Task: estimate the HSE06 result for La₂TbAg [#44] (remark: not the ground state).
Answer: net magnetization 1.62 μB per atom

Task: estimate the HSE06 result for NiTa2Cl12 [P-1].
Answer: net magnetization 0.13 μB per atom

Q: What does PBEsol give for Ba₂LaRuO₆ [#148] (ε_[11̄00] = +0.8%, uniaxial)?
A: The net magnetization is 0.30 μB per atom.

Q: What does r2SCAN give for Ru₃Ag₂Ni₇ [#156]?
A: The net magnetization is 0.28 μB per atom.

Q: What does PBEsol give for MoRu6Co3 [P3m1] (+3% biaxial strain in the (10-10) plane)?
A: The net magnetization is 0.41 μB per atom.

Q: What does SCAN give for Mo₂IrCo₅ [#38]?
A: The net magnetization is 0.49 μB per atom.

Q: What does r2SCAN give for NbCo3NiAg [Cc]?
A: The net magnetization is 0.73 μB per atom.

Task: estimate the r2SCAN result for MnInGe [#107].
Answer: net magnetization 1.08 μB per atom

Task: estimate the MS0 result for Cr2Te2BrI [Pmm2] (spins ferromagnetic).
Answer: net magnetization 1.00 μB per atom

Q: What does HSE06 give for Co₂Cu₂Ni [#2] (P1̄-ordered, unlike-pair fraction 50%)?
A: The net magnetization is 0.96 μB per atom.

Task: estimate the PBEsol result for TiCo [#221] ((110) biaxial strain, ε = +1%).
Answer: net magnetization 0.36 μB per atom

Task: estimate the TM result for MnPt₂ [#62].
Answer: net magnetization 0.00 μB per atom

Task: estimate the PBEsol result for Fe₄PtPd [#216] (parallel spin alignment).
Answer: net magnetization 1.67 μB per atom

Task: estimate the PBEsol result for MnFe₄Pt₃ [#6] ((001) biaxial strain, ε = +2%).
Answer: net magnetization 0.00 μB per atom

Task: estimate the r2SCAN+rVV10 result for OsS₂Br₁₂ [#12].
Answer: net magnetization 0.13 μB per atom

Q: What does PBEsol give for HfZrPtCo [F-43m]?
A: The net magnetization is 0.02 μB per atom.

Measurements on UCuP2 (I4/mmm) find a net moment of 0.245 μB/atom (by magnetic measurements, on a single crystal).
Q: What does r2SCAN give for UCuP2 [I4/mmm]?
A: The net magnetization is 0.52 μB per atom.

Task: estimate the HISS result for IrCo₅Ag₂ [#38] (+1% strain along [001], no Poisson relaxation).
Answer: net magnetization 1.35 μB per atom

Task: estimate the rev-vdW-DF2 result for MnZr3O8 [R-3m] (on the lattice of MnRh3O8).
Answer: net magnetization 0.25 μB per atom

Task: estimate the r2SCAN result for Cr₃PtN [#115].
Answer: net magnetization 0.00 μB per atom

Task: estimate the r2SCAN+SOC result for Li3CeSb2 [P-3m1] (+3.6% shear strain between [11-20] and [1-100]).
Answer: net magnetization 0.17 μB per atom

Task: estimate the LDA result for GaCoF₆ [#148] (P = 7.5 GPa).
Answer: net magnetization 0.50 μB per atom

Q: What does LDA give for VTeS [#10] (antiferromagnetic order between adjacent (001) planes)?
A: The net magnetization is 0.00 μB per atom.

Task: estimate the vdW-DF-C09 result for BaSrIrO4 [I4mm].
Answer: net magnetization 0.03 μB per atom

Q: What does r2SCAN give for Co2Cu [I4/mcm]?
A: The net magnetization is 1.25 μB per atom.

When unstrained BaFeO3 (cubic perovskite, Pm-3m) is measured, the saturation moment per atom is 0.7 μB (powder, in a saturating field, magnetisation).
Q: What does SCAN give for cubic BaFeO₃ [#221] (ε_[111] = +2.4%, uniaxial)?
A: The net magnetization is 0.80 μB per atom.

Task: estimate the LDA result for MnRu₅Al₄ [#123].
Answer: net magnetization 0.21 μB per atom

In the lab, unstrained NiTiO3 (R-3) shows a saturation moment per atom of 0.446 μB (in a saturating field, 1.5 K, pulsed-field magnetisation).
Q: What does vdW-DF2 give for ilmenite nickel titanate [#148] (ε_[0001] = +1%, uniaxial)?
A: The net magnetization is 0.40 μB per atom.

As measured, FeGe (B20, P213) has a saturation moment per atom of 0.5 μB (bulk, field-saturated helimagnet).
Q: What does PBEsol give for kagome iron germanide?
A: The net magnetization is 0.65 μB per atom.

In the lab, Fe0.5Ni0.5 (alloy, Fm-3m) shows a saturation moment per atom of 1.69 μB (experimental value quoted from Swartzendruber et al.).
Q: What does LDA (VWN) give for FeNi [R-3m]?
A: The net magnetization is 1.46 μB per atom.

Task: estimate the HSE06 result for V2MoO6 [P-31m] (+3.6% biaxial strain in the (0001) plane, other dimensions held).
Answer: net magnetization 0.44 μB per atom

Q: What does r2SCAN+rVV10 give for Fe₄ZnGaN₂ [#187]?
A: The net magnetization is 0.93 μB per atom.